First-principles data

monoclinic Cu2 Ti2 V1 Zr3 (C2, monoclinic) / DFT (r2SCAN) / ΔEf 0.0 eV/atom
Hf2Ti2In2AlGa (Pmm2) / DFT (r2SCAN) / calculated Eg 0.0 eV
MnFe2Co4Pt2 (P3m1), -1% biaxial strain in the (0001) plane / HISS (remark: doubtful: the cells may be in different spin or electronic states, so their differences needn't come from the stated change) / mean density of states in a window of roughly ±0.2 eV centred on EF 0.270 states/eV per atom / spin polarization near EF -16.17 % / maximum atom-resolved spin moment 3.770 Bohr magnetons
21H-SiC (P3m1, trigonal) / DFT (r2SCAN) / a-axis length 3.079 Å / lattice parameter c 52.86 Å / density 3.222 g/cm³ / mean nearest-neighbour distance 1.885 Å / distance from carbon to the closest atom in its first coordination shell 1.884 Å / distance from C to its farthest first-shell neighbor 1.893 Å; vs lab value: a = 3.073, c = 47.75 Å (α, 19-layer); SiC (phase not stated): density 3.2 g/cm³ (fibre)
Ti7Mn2 (C2/m) / OFR2 / ΔEf -0.1 eV/atom
tetragonal Cr1 F4 Sr1 (I4/mcm, tetragonal), spins alternating (101) planes / PBEsol+U / calculated Eg 3.6 eV
tetragonal Co1 Ni4 Si3 Y2 (P-4m2, tetragonal), -1% uniaxial strain along [100] / DFT (r2SCAN) / mean density of states in a window of roughly ±0.2 eV centred on EF 0.623 states/eV per atom / spin polarization near EF -10.85 % / maximum atom-resolved spin moment 1.925 Bohr magnetons / strain energy 0.938 meV/atom / uniaxial stress (tension positive) -1.882 GPa
YPt2B2C (I4/mmm) / DFT (r2SCAN) / ΔEf -0.7 eV/atom
trigonal F6 Ni1 Rh1 (P-31c, trigonal) / MACE-MPA-0 (machine-learned potential) / K0 41 GPa
rhombohedral graphite (C), -2% uniaxial strain along [0001] / DFT-PBEsol / calculated Eg 0.0 eV; vs lab value: unstrained C (diamond, Fd-3m): band gap 5.5 eV (bulk)
monoclinic Ag2 S1 Sn1 Te3 Zn1 (Cm, monoclinic) / N12-SX / calculated Eg 0.4 eV
hexagonal Au1 Zn5 (P-62m, hexagonal) / vdW-DF-cx / mean density of states in a window of roughly ±0.2 eV centred on EF 0.161 states/eV per atom
trigonal Ge1 P1 Tl1 (P3m1, trigonal) / hybrid DFT (HSE06) / mean density of states in a window of roughly ±0.2 eV centred on EF 0.011 states/eV per atom
monoclinic Cu1 S1 Te1 Y1 (P21/c, monoclinic) / mBJ / calculated Eg 0.8 eV
SiSe2 (P-3m1), +0.75% biaxial strain in the (0001) plane / DFT (LDA) / atomic volume 21 A^3/atom; vs lab value: unstrained SiSe2 (Ibam): volume 28.28 Å³/atom (diffraction)
orthorhombic Al2 B1 Ga1 P4 (Imm2, orthorhombic) / DFT-PBEsol / ΔEf 0.0 eV/atom
wurtzite-derived Mg2PN3 / mBEEF / average electron effective mass 0.40 m₀
alpha-WCl6, +2.25% shear strain between [1-100] and [11-20] / r2SCAN+D3(BJ) (remark: doubtful) / hole effective mass (harmonic mean over directions) 2.967 m₀
orthorhombic Co1 Cu2 Ni2 (Imm2, orthorhombic) / DFT (r2SCAN) / density 9.212 g/cm³ / mean nearest-neighbour distance 2.463 Å / a-axis length 2.479 Å / length of lattice vector b 3.564 Å / lattice parameter c 12.38 Å / mean distance between the cobalt site and the 12 closest atoms 2.490 Å
Ge2H2Cl4 (P21/c) / B3PW91 / calculated minimum direct energy gap 5.726 eV
HfTiS2Se2 (Cm) / SCAN+rVV10 (remark: doubtful: the gap is so narrow that the bands may be inverted) / average electron effective mass 0.59 m₀
tetragonal Cu1 Fe1 S2 (I-4, tetragonal), +4.5% uniaxial strain along [001] / OFR2 / mean density of states in a window of roughly ±0.2 eV centred on EF 0.201 states/eV per atom / maximum atom-resolved spin moment 3.013 Bohr magnetons; vs lab value: unstrained Cu1 Fe1 S2 (I-42d): ordered moment 3.85 μB (for Fe)
C6H4BrAsO2 (P1), at 2 GPa / HSE06+D3 / calculated minimum direct energy gap 3.519 eV
C6H8I2N2Ni (P2/c) / SOGGA / average electron effective mass 1.86 m₀